First-principles data

Compound; Symmetry; Case; Theory; Remark; Result; observed
rhombohedral MgGeO₃ (magnesium metagermanate); R32; -; rigid-ion Morse (force field); -; V/N 9.8 Å³ per atom; MgGeO3 (C2/c): volume 10.88 Å³/atom (293 K, diffraction)
rhombohedral CdMgSe₂ (112̄0); R3m; d_slab = 6.4 Å; WC; doubtful: it includes the strain energy of another functional's geometry; E_surf 0.44 J m-2; -
orthorhombic Mo₃NbS₈; Pmm2; neutral niobium antisite on the molybdenum site (Nb_Mo) (site 3 of 3), 24-atom supercell; PBE; doubtful; D(E) averaged from about 0.4 eV below to about 0.4 eV above EF 0.361 states/eV per atom; -
monoclinic Ti₃HfO₈; Pm; oxygen-site nitrogen (N_O) (site 5 of 8), 1/16 substitution; PBEsol; -; "total spin magnetic moment of the cell 0.999 μ_B; max. atomic spin moment ms 0.448 μ_B"; -
monoclinic Zn₅S₄Se (010); Cm; d_slab = 3.8 Å; PET-OMAD-S (machine-learned potential); -; E_surf 0.40 J m-2; -
D022-Ga₃Ti (100); -; d_slab = 5.6 Å; PBEsol; -; "average nearest-neighbor distance ⟨dNN⟩ 2.675 Å; z_max − z_min of the slab's atomic positions 3.895 Å; smallest interatomic separation 2.633 Å"; -
double perovskite cesium silver indium bromide; Fm3̄m; neutral silver antisite on the indium site (Ag_In), vs. pure elements, 40 atoms/cell; LDA; doubtful: it includes the strain energy of another functional's geometry; energy of formation 2.56 eV; -
monoclinic AlGa₃N₂AsP; Cm; -; LDA; doubtful; D(E) averaged from about 0.4 eV below to about 0.4 eV above EF 0.088 states/eV per atom; -
Mg3Sn; P63/mmc; (0001) surface, 12.8 Å film; LDA; -; work function Φ 3.76 eV; -
cubic GaAgK₂F₆; Fm3̄m; -; PBE; -; E_f -2.42 eV atom⁻¹; -
trigonal HgCd₂S₂Te (112̄0); P3m1; d_slab = 8.6 Å; Stillinger-Weber (force field); -; E_surf 0.65 J m-2; -
orthorhombic germanium monosulfide; Pnma; freestanding sheet, thickness of 4 layers; rSCAN; -; EA 3.63 eV; GeS (Pnma): electron affinity 4.11 eV (photoemission ionisation energy minus band gap)